DFT results

DFT-r2SCAN gives BaAgSb (P6$_{3}$/mmc) a formation energy of -0.9 eV/atom.
MACE-MPA-0 (machine-learned potential) predicts that full-Heusler MnCo$_{2}$Ge has a formation energy of -0.3 eV/atom. Measurements on MnCo2Ge (Fm-3m) find a formation enthalpy of -126.4 kJ/mol, or -0.3275 eV/atom (powder, 298 K, high-temperature direct synthesis calorimetry).
TM predicts that BaAg$_{2}$SbAs (I4mm) (3/3 superlattice) (remark: doubtful: it includes the strain energy of another functional's geometry) has a formation energy of -0.5 eV/atom.
r2SCAN+D3(BJ) predicts that YLuTa2S8 (P2/m) (1 + 1 superlattice) has a formation energy of -1.6 eV/atom.
DFT-r2SCAN predicts that Ti$_{4}$CdAu (P4/mmm) (1/1 superlattice) has a formation energy of -0.2 eV/atom.
DFT-PBEsol gives LaPtGe$_{2}$ (Cmcm) a formation energy of -1.0 eV/atom.
PET-OMat-S (machine-learned potential) predicts that Sc2SbS (R-3m) has a formation energy of -1.4 eV/atom.
DFT-HSE06 gives ordered Fe$_{3}$Al$_{0.5}$Ga$_{0.5}$ (Pmmm) (3/3 superlattice) (remark: doubtful: it includes the strain energy of another functional's geometry) a formation energy of 0.0 eV/atom.
PBEsol+D3(BJ) predicts that Ag$_{4}$Au$_{2}$InSn (P3m1) (1/1 superlattice) (remark: doubtful: it includes the strain energy of another functional's geometry) has a formation energy of 0.1 eV/atom.
DFT-HSE06 gives Cu$_{2}$C$_{2}$N$_{2}$SeS (P3m1) (1/1 superlattice) a formation energy of 0.1 eV/atom.
PET-OMat-S (machine-learned potential) gives TiFeIrAl (F$\bar{4}$3m) a formation energy of -0.8 eV/atom.
DFT-r2SCAN gives TiIr$_{2}$Cu (P4/mmm) a formation energy of -0.6 eV/atom.
DFT-r2SCAN gives TiWCoCu (Pm) (remark: doubtful) a formation energy of 0.0 eV/atom.
OFR2 gives Nb2Co3Si (P63/mmc) (remark: doubtful: it includes the strain energy of another functional's geometry) a formation energy of -0.5 eV/atom.
BEEF-vdW gives Zr$_{2}$Sn$_{2}$S$_{5}$Se$_{2}$Te (P3m1) (4/4 superlattice) (remark: doubtful: it includes the strain energy of another functional's geometry) a formation energy of -0.9 eV/atom.
rev-vdW-DF2 gives VSe$_{2}$ (R3m) a formation energy of -0.7 eV/atom.